Simulation summary

Calculations on Ti5HfCN5 (space group Cm) with PET-MAD-S 1.6 (machine-learned potential) yield a formation energy of -1.8 eV atom⁻¹.

Calculations on manganese platinum arsenide (MnPtAs) (space group F-43m) with r²SCAN yield a lowest zone-center optical phonon frequency (negative if imaginary) of 156.8 cm-1.

Calculations on gallium yttrium nitride (GaY2N3) (space group P3m1) with PBEsol (remark: doubtful) yield an orientationally averaged electronic relative permittivity ε_r,∞ of 7.275 and a direction-averaged n(0) of 2.697.

Calculations on ordered Cd0.5Zn0.5S (space group P-4m2) with PBE yield a formation energy of -0.7 eV atom⁻¹.

Calculations on Li4Cl3Br (space group Cmmm) (-1% uniaxial strain along [100]) with vdW-DF2 (remark: without LO-TO splitting) yield a maximum zone-center phonon frequency (no LO-TO splitting) of 407 cm-1.

With PBEsol, we obtain for ClF2NTi2 (space group Pmmm) a formation energy of -2.4 eV atom⁻¹.

Calculations on anatase O2Ti (under uniaxial strain of -2.25% in the [001] direction, other dimensions fixed) with Buckingham (force field) yield an energy relative to the unstrained structure of 3.776 meV/atom and a stress along the uniaxial loading direction (positive for tension) of -4.807 GPa.

With PBE, we obtain for hcp Mg (space group P63/mmc) (-3.6% biaxial strain in the (11-20) plane) a V/N of 22 Å^3/atom. Measurements on unstrained Mg (P63/mmc) find a volume of 23.24 Å³/atom (diffraction).

Calculations on Ti2Nb2Co5Ni intermetallic (space group P4/mmm) with SevenNet-0 (machine-learned potential) yield a lowest zone-center optical phonon frequency (negative if imaginary) of 50.47 cm-1.

Calculations on MnRh (space group Pm-3m) (-1% biaxial strain in the (001) plane) with PBE yield a DOS within ~0.2 eV of E_F of 0.758 states/eV per atom, a spin polarization P close to the Fermi level of 76.51 %, a largest single-site spin moment (m_max) of 3.385 μB, an energy relative to the unstrained structure of 2.373 meV/atom and an average in-plane normal stress (+ tensile, − compressive) of -2.523 GPa. Experimentally, unstrained MnRh (tetragonal CuAu (L1_0) type, P4/mmm) has an ordered moment of 2.3 μB (for Mn, 77 K, neutron diffraction).

With rSCAN, we obtain for ordered Ge0.5Si0.5O2 (space group C2) (under uniaxial strain of -1% in the [001] direction) an electron effective mass of 0.61 mₑ.

Calculations on ordered Cd0.75Hg0.25Te (space group P3m1) ((0001) biaxial strain, ε = +0.5%) with PBEsol yield an energy relative to the unstrained structure of 0.308 meV/atom and an average in-plane normal stress (+ tensile, − compressive) of 0.367 GPa.

With SevenNet-0 (machine-learned potential), we obtain for Cd2Bi intermetallic (space group P6_3/mmc) (P = 6 GPa) a V/N of 24 Å^3/atom.

With PBEsol, we obtain for Ti2TaAl3 intermetallic (space group Pmmm) ((100) biaxial strain, ε = +1%) a cell parameter a of 2.796 Å, a b-axis lattice constant of 4.097 Å, a cell length c of 8.481 Å, a mass per unit volume of 6.114 g/cm^3, an average nearest-neighbour interatomic distance of 2.796 Å and a shortest Ta nearest-neighbour distance of 2.796 Å.

Calculations on zirconium cobalt germanide (Zr4Co7Ge6) (space group Im-3m) ((111) biaxial strain, ε = +1.2%) with SevenNet-0 (machine-learned potential) yield an energy relative to the unstrained structure of 3.004 meV/atom and an average in-plane normal stress (+ tensile, − compressive) of 2.693 GPa.

Calculations on CdI2-type MgI2 (space group P-3m1) (-1% biaxial strain in the (0001) plane) with LDA yield a hole effective mass (harmonic mean over directions) of 0.585 mₑ, an energy relative to the unstrained structure of 1.246 meV/atom and an average in-plane normal stress (+ tensile, − compressive) of -0.652 GPa.